Compound  Space group  System  Functional  Result  experiment
anticotunnite Li2O  -  Ir_Li center (4-fold site), 1 in 32  r2SCAN0+SOC  calculated widest gap near the Fermi level 3.554 eV; calculated gap between filled and empty levels 3.554 eV  undoped Li2O (Fm-3m): band gap 8.0 eV
InSb  No. 156  Si_Sb center, 1 in 18  r2SCAN  calculated gap between filled and empty levels 0.000 eV  -
In3PAs2  No. 44  -  PBEsol  shear modulus (Hill average) 28.19 GPa; Young's modulus (Hill average) 72.94 GPa; Poisson's ratio (Hill average) 0.294; Vickers hardness (empirical estimate) 4.256 GPa; longitudinal speed of sound in a polycrystal 4.255 km/s; transverse speed of sound in a polycrystal 2.299 km/s  -
Ru2PtAl3(100) surface  No. 65  8.4 Å film  optPBE-vdW  calculated band gap 0.00 eV  -